Simulation summary

## KLuS2 (space group R-3m)
DFT-r2SCAN results
V/N: 24.7 Å³/atom
experimental value: volume = 24.61 Å³/atom (301 K, diffraction)